First-principles data

GdMn3V4O12 (Im-3) by r²SCAN => V/N 10.2 Å³/atom
In2VO5 (Pna21) by r2SCAN+U => V/N 11.7 Å³/atom [experimental value: In2VO5 (Pnma): volume 11.62 Å³/atom (diffraction)]
Cd2TeS (R3m) by r2SCAN+rVV10 => V/N 29.6 Å³/atom
antiperovskite La3InO (Pm-3m) by r²SCAN => V/N 26.3 Å³/atom